Computed values

Formula, Space group, Case, Theory, V/N [Å³ per atom], experiment
InMgRhZr, "F-43m, no. 216", -, LDA, 17.8, -
CuSn2Ti6, "P-62m, no. 189", -, PBEsol, 17.3, -
CuIrNi, "I4mm, no. 107", -, AM05, 12.0, -
GeSi3, "I-42d, no. 122", +3% uniaxial strain along [100], MACE-MPA-0 (machine-learned potential), 21.3, -
NW2, "P6_3/mmc, no. 194", +1.6% biaxial strain in the (0001) plane, WC, 12.3, -
TiCrNiAl, F-43m, +1.2% uniaxial strain along [001], MACE-MPA-0 (machine-learned potential), 13.4, -
SnTe2, "Pnnm, no. 58", -, optPBE-vdW, 37.7, -
Ga2InN4Y, "P3m1, no. 156", -, PET-OMat-S (machine-learned potential), 14.5, -
F3Sn, "Fm-3m, no. 225", -, r2SCAN, 20.6, -
Al2Ga2N3P, "P3m1, no. 156", -0.8% biaxial strain in the (0001) plane, HSE06, 12.6, -
Zn2HfO4, Cmmm, -, OFR2, 11.7, -
HfS4Se2Sn2, "Cm, no. 8", -1.2% biaxial strain in the (001) plane, r²SCAN+D3(BJ), 23.7, -
Bi3InS6, "R3m, no. 160", -, PET-MAD-S 1.6+D3(BJ) (machine-learned potential), 24.9, -
Mg2Zn2S3Te, Amm2, at 4 GPa, PET-OMat-S (machine-learned potential), 22.5, -
AuBiS2, "R-3m, no. 166", +1.5% biaxial strain in the (0001) plane, PET-OMat-S (machine-learned potential), 30.2, -
KO2RbZn, "I4mm, no. 107", -, PBEsol, 21.4, -
MoSi2-type Al2Fe, -, -, PBEsol, 12.5, -
BaMg3O4, "Pm-3m, no. 221", -, PBEsol, 13.4, -
Cl3Li7O2, "I4/mmm, no. 139", -, PBEsol, 12.3, -
BeCu2S4Si, "I-42m, no. 121", +3% biaxial strain in the (100) plane, PET-MAD-S 1.6 (machine-learned potential), 17.0, -
CuF6Sn, "P-1, no. 2", -4.5% uniaxial strain along [010], HSE06, 13.8, unstrained CuF6Sn (P-1): volume 13.44 Å³/atom (diffraction)
C2TiV2, "R-3m, no. 166", -, vdW-DF-cx, 10.5, -
CInMoTi, "P-6m2, no. 187", -, HSE06, 14.5, -
K2PbSb2, "Ibam, no. 72", -, r2SCAN, 42.0, -